rhombohedral MgS (R3m), in the unit cell of MgSe / HSE06 / calculated band gap 3.80 eV
monoclinic O8Pb2Ti3 (C2/m), (010) plane strained biaxially by +1.5%, remaining dimensions unchanged / SCAN0 / calculated band gap 4.03 eV
monoclinic CaO2 (C2/c) / SOGGA11-X / calculated band gap 7.89 eV
SnAs (P63/mmc), on the lattice of AlAs / MS1 / calculated band gap 0.00 eV
tetragonal CuGaHg2Te4 (I-42m) / r²SCAN0 / calculated band gap 1.29 eV
ZrTiAg (P4/mmm), on the lattice of ZrTiCu / HSE06 / calculated band gap 0.00 eV
CdHgZn2Se4 (P-42m), on the lattice of CdHgZn2S4 / MS2 / calculated band gap 0.94 eV
monoclinic CoS6V2 (C2/m), in the unit cell of MnV2S6 / HSE06+D3(BJ) / calculated band gap 0.00 eV
InGaZnO4 (R3m), -3% biaxial strain in the (0001) plane, other dimensions held / AM05 / calculated band gap 1.44 eV; vs measured: unstrained InGaZnO4 (R-3m): band gap 3.27 eV (powder, optical gap)
rhombohedral AsBiSe3 (R3m), at 1 gigapascals / TASK / calculated band gap 0.77 eV
trigonal Ag2CuPt3 (P-3m1), uniaxial strain ε = +1% along [11-20] / OFR2 / calculated band gap 0.00 eV
orthorhombic AsGaInN (Pmn21), biaxial ε∥ = -2%, (001) plane / HSE06 / calculated band gap 0.00 eV